With r2SCAN+rVV10, we obtain for ZnGa2TiN4 (space group #121) a calculated band gap of 3.01 eV. Calculations on gamma-Fe2WO6 with r2SCAN+U yield a calculated band gap of 2.04 eV. With r2SCANh, we obtain for CaCu2V2O8 (space group #14) a calculated band gap of 2.74 eV. Calculations on sphalerite zinc telluride with DD-RSH-CAM with spin-orbit coupling yield a calculated band gap of 2.50 eV. As measured, it has a band gap of 2.26 eV (bulk). With DFT-HSE06, we obtain for h-barium metatitanate a calculated band gap of 3.36 eV. When BaTiO3 (tetragonal, P4mm) is measured, the band gap is 3.2 eV. Calculations on BaSn3O4 (space group P-62c) with DFT-HSE06 yield a calculated band gap of 2.52 eV. Calculations on Tl4SiS4 (space group Cc) with DFT-HSE06 yield a calculated band gap of 2.53 eV. In the lab, Tl4SiS4 (phase not stated) shows a band gap of 2.2 eV. Calculations on Cu2InAlSe2S2 (space group #1) with DFT-HSE06 yield a calculated band gap of 1.73 eV. Calculations on ZnTi8Sn7F48 (space group #225) with PBE0 yield a calculated band gap of 4.65 eV. With DFT-r2SCAN, we obtain for IrGa3 (space group P42/mnm) (remark: without spin-orbit coupling) a calculated band gap of 0.19 eV. With DFT-r2SCAN, we obtain for Co4Al3Ge (space group #229) a calculated band gap of 0.00 eV. With DFT-HSE06, we obtain for titanium(IV) carbonate (space group #205) a calculated band gap of 3.83 eV. With G0W0 with spin-orbit coupling, we obtain for LiInSe2 (space group Pna21) a calculated band gap of 3.06 eV. In the lab, it shows a band gap of 2.83 eV (298 K). Calculations on KMgBO3 (space group #198) with DD-r2SCANH yield a calculated band gap of 8.81 eV. With DFT-HSE06, we obtain for K3V5O14 (space group P31m) a calculated band gap of 3.53 eV. With r2SCANh, we obtain for Ba15PbZr12Ti4O48 (space group #160) a calculated band gap of 4.14 eV. Calculations on Y2Ni3Rh (space group R-3m) with DFT-r2SCAN yield a calculated band gap of 0.00 eV. With DFT-HSE06, we obtain for dicesium telluride (space group #62) a calculated band gap of 2.56 eV. In the lab, Cs2Te (Pnma) shows a band gap of 3.3 eV. Calculations on boron nitride (space group #187) with r2SCAN+rVV10 yield a calculated band gap of 4.86 eV. Experiment gives it an optical gap of 6.04 eV (deep-UV cryogenic micro-photoluminescence of the exciton). With DFT-r2SCAN, we obtain for CaYAlO4 (space group I4mm) a calculated band gap of 4.08 eV. Calculations on Cd24Zn7WO32 (space group #8) with DFT-HSE06 yield a calculated band gap of 0.00 eV. With DFT-HSE06, we obtain for HoAgTe2 (space group P-421m) (remark: 4f levels left out) a calculated band gap of 1.43 eV. Calculations on bismuth oxysulphide (space group #58) with DFT-r2SCAN yield a calculated band gap of 1.23 eV. With r2SCANh, we obtain for Ca7Pd8SnTe8O48 (space group P-3) a calculated band gap of 1.46 eV.